DFT results

formula, space group, case, functional, remark, result, experimental value
Na7LiS4, Pm, -, GGA-PBEsol, -, hole effective mass (harmonic mean over directions) 0.774 m0; G_H 16.10 GPa; E_Hill 41.31 GPa; maximum phonon frequency at Γ (simulation cell) 315.7 cm-1; enthalpy of mixing ΔH_mix from the Pnma end members Li2S and Na2S 0.661 meV/atom; Voigt-Reuss-Hill Poisson ratio ν_VRH 0.283, -
La2IrTe, R-3m, -, optB88-vdW, without LO-TO splitting, highest optical phonon frequency at Γ 150 cm-1, -
Cs2RbI3, P-3m1, -, MACE-MPA-0 (machine-learned potential), -, elastic tensor component C44 6.67 GPa; Voigt-Reuss-Hill Poisson ratio ν_VRH 0.299; polycrystalline longitudinal sound velocity 2.185 km/s; isotropic aggregate V_S 1.170 km/s; elastic Debye temperature θ_D 101.6 K, -
Ag2TiCrS4, P2/m, at the lattice parameters of Na2TiCrS4, SCAN, -, average DOS within approximately ±0.2 eV of the Fermi level 0.469 states/eV per atom; spin polarization P close to the Fermi level 99.97 %; maximum local spin moment 3.186 μB, -
Rh2O3(II)-type In2O3, -, -, r²SCAN, without LO-TO splitting, highest optical phonon frequency at Γ 619 cm-1, "In2O3 (Ia-3): highest zone-centre phonon 636 cm⁻¹ (at 10 K, by Raman spectroscopy, on a single crystal)"
Hf5Ni3, P4/mmm, -, HSE06, without LO-TO splitting, highest optical phonon frequency at Γ 162 cm-1, -
SnZr2Se3Te3, Cm, -, PET-OMat-S (machine-learned potential), doubtful: it includes the strain energy of another functional's geometry, formation energy from the elements -0.78 eV/atom, -
MgAgAs-type TiPtGe, -, -, HSE06, -, atomic volume 17.4 A^3/atom, -
CsBrF2, Pnnm, at 8 GPa, r²SCAN, -, theoretical electronic band gap 3.69 eV, -
Ta6As5P, P-62m, -, HSE06, -, theoretical electronic band gap 0.00 eV, -
La2PtAu, R-3m, -, WC, -, atomic volume 27.6 A^3/atom, -
Mg4SeTe3, R3m, "(0001) plane strained biaxially by -2.4%, remaining dimensions unchanged", DSH, -, theoretical smallest valence-to-conduction band gap at the same k-point 3.615 eV, -
Ir3PtRh4, R-3m, -, GGA-PBEsol, -, atomic volume 13.9 A^3/atom, -
Ba2LaFeO6, Fm-3m, -, r2SCAN+SOC, not the ground state, maximum local spin moment 2.622 μB; largest orbital moment magnitude on any atom 0.003 μB, -
Ag3AlIn2Te6, C2, -, GGA-PBEsol, -, wavenumber of the lowest-lying optical phonon at the Brillouin zone centre (negative if imaginary) 31.10 cm-1, -
ScAlN2, C2/m, -, HSE06, -, theoretical smallest valence-to-conduction band gap at the same k-point 3.603 eV, -
Na2PbGeS4, I-42m, -, PET-OMat-S (machine-learned potential), -, maximum phonon frequency at Γ (simulation cell) 359.7 cm-1, -
KAg2SbSe4, I-42m, +0.5% biaxial strain parallel to (100), HISS, -, atomic volume 29.5 A^3/atom, -
Ag2TiCl6, R-3, -, PET-MAD-S 1.6 (machine-learned potential), without LO-TO splitting, highest optical phonon frequency at Γ 312 cm-1, -
ZrHfAlC, P-3m1, at the lattice parameters of ZrNbAlC, r2SCAN+D3(BJ)-ATM, -, theoretical electronic band gap 0.00 eV, -
Ag2CdSnSTe3, Cm, -, vdW-DF2, -, wavenumber of the lowest-lying optical phonon at the Brillouin zone centre (negative if imaginary) 23.13 cm-1, -
Sr2Pb4Sb3As, Cm, -, AM05, -, atomic volume 33.6 A^3/atom, -
Mg6Si2N, Fm-3m, -, HSE06, -, average DOS within approximately ±0.2 eV of the Fermi level 0.324 states/eV per atom, -
HfZrTiSSe5, P1, -, BEEF-vdW, -, enthalpy of mixing ΔH_mix from the Cm end members Hf2ZrSSe5 and ZrTi2SSe5 5.698 meV/atom, -
TaNbPd, P4/nmm, -, AM05, -, average DOS within approximately ±0.2 eV of the Fermi level 0.758 states/eV per atom, -
Na7SbO6, R3, -, evGW0@r2SCAN, -, theoretical electronic band gap 4.45 eV, -
K2CuGaF6, C2/m, -, GGA-PBEsol, -, theoretical electronic band gap 2.85 eV, -
InGaS2Te, Cc, -, LDA, doubtful, hole effective mass (harmonic mean over directions) 1.772 m0, -
Cu2ZnSnS2Te2, Fmm2, -, r2SCANh, -, theoretical electronic band gap 0.43 eV, -
Y2Fe4Si3Ge, Amm2, -, MS1, -, theoretical electronic band gap 0.00 eV, -
Sc2C, P-3m1, -1% biaxial strain parallel to (0001), HSE06, -, average DOS within approximately ±0.2 eV of the Fermi level 0.513 states/eV per atom; avg. Fermi velocity v_F 2.736 10⁵ m/s; strain energy 2.987 meV/atom; direction-averaged in-plane stress σ_ip (positive for tension) -2.744 GPa, -
MgPt4PdSb, P4/mmm, -, HSE12+SOC, -, average DOS within approximately ±0.2 eV of the Fermi level 0.274 states/eV per atom, -